Calculated properties

According to DFT-PBEsol, Co2HfGa2 [I4/mmm] has a volume of 14 A^3/atom.

According to SevenNet-0 (machine-learned potential), LaZn5 [P6/mmm] (-2.4% (0001) biaxial strain, out-of-plane dimension fixed) has an elastic strain energy of 10.35 meV per atom and an average in-plane stress (tensile positive) of -3.943 GPa.

At the DFT-PBEsol level, Rb2PtC2 [P-3m1] shows a density of 5.035 g/cm³, an average nearest-neighbor distance of 2.156 Å, an a of 5.350 Å, a lattice constant c of 5.189 Å and an average of the 3 shortest interatomic distances from the Rb site of 3.134 Å. Measurements on it find a = 5.369, c = 5.224 Å (diffraction).

According to DFT-PBE, Y5N3P2 [R-3m] (remark: doubtful: it includes the strain energy of another functional's geometry) has a ΔHf of -1.5 eV atom⁻¹.

According to DFT (LDA), Si2CGe [Cm] (+2.4% uniaxial strain along [100]) has a density of states within about 0.4 eV of the Fermi energy of 0.159 states/eV per atom, an elastic strain energy of 5.507 meV per atom and an axial stress under uniaxial loading (tensile positive) of 4.445 GPa.

At the DFT-PBEsol level, paraelectric LiNbO3 (ε_[1-100] = +2%, uniaxial) shows an average Poisson strain of -0.484 %.

At the hybrid DFT (HSE06) level, rorisite (CaFCl) [P4/nmm] shows a theoretical lowest direct band-gap energy E_dir of 7.262 eV.

At the SevenNet-l3i5 (machine-learned potential) level, CaZrO3 [P4mm] shows a volume of 15 A^3/atom. Measurements on CaZrO3 (Pm-3m) find a volume of 12.99 Å³/atom (diffraction).

At the DFT-PBEsol level, BiGaO3 [Imma] shows a volume of 12 A^3/atom.

At the PBE+D3(BJ) level, BiSbTe3 [Pmc21] ((001) plane strained biaxially by +0.8%) shows a volume of 33 A^3/atom.

According to PW91, Cr5B3 [I4/mcm] has a density of states within about 0.4 eV of the Fermi energy of 0.791 states/eV per atom.

According to optB86b-vdW, MoCr2Si6 [C222] has a theoretical lowest direct band-gap energy E_dir of 0.445 eV.

At the GLLB-SC level, SrMgOS [R3m] (external pressure of 4 GPa) shows a theoretical lowest direct band-gap energy E_dir of 4.889 eV.

According to DFT (LDA), In3GaSe4 [P3m1] (+0.5% uniaxial strain along [0001]) has a theoretical energy band gap of 0.3 eV.

At the MACE-MPA-0 (machine-learned potential) level, MnFePtNi [Pmmm] shows a ΔHf of -0.2 eV atom⁻¹.

According to PBE+D3(BJ), TaWS4 [Cm] has a density of states within about 0.2 eV of the Fermi energy of 0.412 states/eV per atom.

At the DFT-PBEsol level, MnFe3Pt2Pd2 [Pmmm] (+2.4% uniaxial strain along [100]) shows a total magnetic moment per atom of 1.6 μ_B/atom.

According to HSE06@PBE, HfSnGe2O8 [Cmm2] (+0.75% biaxial strain in the (001) plane) has a theoretical lowest direct band-gap energy E_dir of 3.517 eV.

According to PET-OMAD-S+D3(BJ) (machine-learned potential), Ga3As2Bi [I-4m2] (remark: without LO-TO splitting) has a maximum zone-center phonon frequency (no LO-TO splitting) of 250 1/cm.

At the PET-OMat-S (machine-learned potential) level, Cd2Hg2ZnSe5 [Imm2] shows a B0 of 45 GPa.

According to WC, ZrMn2 [P63/mmc] (on the lattice of TiMn2) has a theoretical energy band gap of 0.0 eV.

At the SCAN level, VGe3 [Pm-3n] (+2.4% [111] uniaxial strain, lateral dimensions fixed) (remark: doubtful) shows an elastic strain energy of 2.948 meV per atom and an axial stress under uniaxial loading (tensile positive) of 2.501 GPa.

According to DFT-PBEsol, Mo3ZrS8 [P-6m2] has a theoretical energy band gap of 0.0 eV.

At the DFT-PBEsol level, Ba2ScNbO6 [Pmm2] shows a volume of 14 A^3/atom.